Simulation summary

At the PBEsol level, TeO₃ in P6₃22, No. 182 shows a theoretical max. energy gap near EF of 0.263 eV and a theoretical HOMO-LUMO gap of 0.263 eV. In the lab, TeO3 (R-3c) shows a band gap of 3.1 eV (reanalysis of a published diffuse reflectance spectrum).
At the HSE06 level, Bi substituting for Pb in Tl2Pb2Se3 in P-1 (1 in 8) shows a theoretical max. energy gap near EF of 0.374 eV and a theoretical HOMO-LUMO gap of 0.000 eV.
According to BLYP, Mg3Zn4S7 in Cm has a theoretical max. energy gap near EF of 2.635 eV and a theoretical HOMO-LUMO gap of 2.635 eV.
At the HSE06 level, Ga₃Al₄P₆As in Cm, No. 8 shows a theoretical max. energy gap near EF of 2.196 eV and a theoretical HOMO-LUMO gap of 2.196 eV.
According to HSE06, Te substituting for Br (3-fold site) in Rb2PoBr6 in I4/m (1 in 24) has a theoretical max. energy gap near EF of 1.518 eV, a theoretical HOMO-LUMO gap of 1.518 eV, a net magnetic moment of the simulation cell (spin only) of 1 μ_B and a largest local magnetic moment (spin contribution) of 0.594 μ_B.
At the r2SCAN level, substitutional S on the P site (site 3 of 5) in In₄Al₄P₇As in P2, No. 3 (on 1 of 14 sublattice sites) shows a theoretical max. energy gap near EF of 1.683 eV and a theoretical HOMO-LUMO gap of 0.000 eV.
At the PBEsol level, substitutional Li on the Zn site in cadmium zinc telluride CdZn₂Te₃ in Cm, No. 8 (on 1 of 10 sublattice sites) shows a theoretical max. energy gap near EF of 1.104 eV and a theoretical HOMO-LUMO gap of 0.000 eV.
According to B3PW91, Ruddlesden–Popper NaNdTiO₄ in P4/nmm, No. 129 (remark: doubtful) has a theoretical max. energy gap near EF of 4.123 eV.
At the HSE06 level, a neutral Y-on-In antisite (site 2 of 2) in cesium yttrium indium bromide CsYIn₂Br₆ in R3, No. 146 (30 atoms per supercell) shows a theoretical max. energy gap near EF of 2.162 eV, a theoretical HOMO-LUMO gap of 0.745 eV, a net magnetic moment of the simulation cell (spin only) of 2 μ_B and a largest local magnetic moment (spin contribution) of 0.530 μ_B.
According to HSE06, Cd2In3AlO8 in R-3m has a theoretical max. energy gap near EF of 2.732 eV and a theoretical HOMO-LUMO gap of 2.732 eV.
According to r2SCAN+D3(BJ)-ATM, a neutral vacancy on the F sublattice (site 1 of 3) in titanium silver fluoride TiAgF₆ in P-1, No. 2 (32 atoms per supercell) has a theoretical max. energy gap near EF of 2.497 eV and a theoretical HOMO-LUMO gap of 0.000 eV.
According to HSE06, a neutral vacancy on the Zn sublattice in zinc tin selenide Zn₂SnSe₄ in P-42m, No. 111 (28 atoms per supercell) has a theoretical max. energy gap near EF of 1.152 eV, a theoretical HOMO-LUMO gap of 1.152 eV, a net magnetic moment of the simulation cell (spin only) of 2 μ_B and a largest local magnetic moment (spin contribution) of 0.305 μ_B.